First-principles data

## ordered InP0.8Sb0.2 in I-4, tetragonal, on the lattice of In5As4Sb
PBEsol+D3(BJ) results
remark: doubtful: the gap is so narrow that the bands may be crossed or inverted
calculated minimum direct band gap: 0.035 eV

## Lu2CN2O2 in P63/mmc, hexagonal, on the lattice of Y2CN2O2
DD-RSH-CAM results
calculated minimum direct band gap: 6.140 eV

## zinc-blende cadmium telluride in F-43m, cubic, at 3 GPa
AM05 results
calculated minimum direct band gap: 0.819 eV
experiment: CdTe (zinc blende, F-43m) at ambient pressure: band gap 1.5 eV

## AuTaO3 in R-3c, rhombohedral
DD-RSH-CAM results
calculated minimum direct band gap: 3.143 eV

## aluminum tetraoxycarbide in Cmc21, orthorhombic, +2% uniaxial strain along [010], other dimensions held
HSE06 results
calculated minimum direct band gap: 5.252 eV

## HfZrS2Se2 in C2/m, monoclinic
HSE06 results
calculated minimum direct band gap: 1.156 eV

## InGaAl2P4 in P-4m2
r2SCANh results
calculated minimum direct band gap: 2.454 eV

## GeInSbSe in P3m1, trigonal, on the lattice of GeGaSbSe
HSE06+D3(BJ) results
calculated minimum direct band gap: 0.664 eV

## CaYAgS3 in C2/m, monoclinic
r2SCAN results
calculated minimum direct band gap: 1.021 eV

## MgGa2SiN4 in I-42m, tetragonal, at 3 GPa
HSE06 results
calculated minimum direct band gap: 4.504 eV

## zinc oxide in P3m1, trigonal
GW (G0W0 from HSE06) results
calculated minimum direct band gap: 2.966 eV
experiment: ZnO (P63mc): band gap 3.4 eV

## Al2B3N5 in Imm2
r2SCANh results
calculated minimum direct band gap: 4.577 eV

## LiBaSb in P4/nmm
LMBJ results
calculated minimum direct band gap: 0.785 eV

## Sc2InGaN4 in Cmmm, orthorhombic
SCAN results
calculated minimum direct band gap: 0.923 eV

## Cs2SeI4 in I4/mmm, tetragonal, +1.5% biaxial strain in the (001) plane
HSE06 results
calculated minimum direct band gap: 2.421 eV

## ordered Al1.5In0.5S3 in R3, rhombohedral
evGW@r2SCAN results
calculated minimum direct band gap: 3.817 eV

## Mg5OSe4 in I-4m2
LDA results
calculated minimum direct band gap: 2.326 eV

## AlB2N3 in I-4m2, tetragonal, +1% biaxial strain in the (001) plane, other dimensions held
RS-DDH results
calculated minimum direct band gap: 5.382 eV

## Al4As3Sb in Pmm2, +1% biaxial strain in the (001) plane, other dimensions held
r2SCAN results
calculated minimum direct band gap: 1.227 eV

## tetradymite (Bi2Te2S) in R-3m, -3% uniaxial strain along [11-20], other dimensions held
rev-vdW-DF2 results
calculated minimum direct band gap: 0.330 eV
experiment: unstrained Bi2Te2S (R-3m): band gap 0.22 eV (polycrystal, from the Seebeck coefficient against temperature)

## ScAs3Se6 in R3m, rhombohedral
SCAN results
calculated minimum direct band gap: 0.856 eV

## Y3Sc2AlN6 in Cmmm, orthorhombic
HSE06 results
calculated minimum direct band gap: 1.351 eV

## ThCdNAs in R-3m, rhombohedral, +1.5% uniaxial strain along [11-20]
revPBE0+SOC results
calculated minimum direct band gap: 1.810 eV
E(ε) − E(0): 1.772 meV atom⁻¹
uniaxial normal stress (compression negative): 1.798 GPa

## ordered HfS1.5Se0.5 in P-3m1, trigonal
vdW-DF3-opt2 results
calculated minimum direct band gap: 0.884 eV